TaCs3O2S2 [Imm2, orthorhombic] by DFT (LDA) (remark: doubtful: it includes the strain energy of another functional's geometry) => E_f -1.91 eV per atom
C14H12O8S4 [P-1, triclinic], -1% isotropic strain within the (001) plane by HSE06+D3 => mean atomic volume 11.3 Å³/atom [expt.: unstrained C14H12O8S4 (P-1): volume 11.43 Å³/atom (100 K, diffraction)]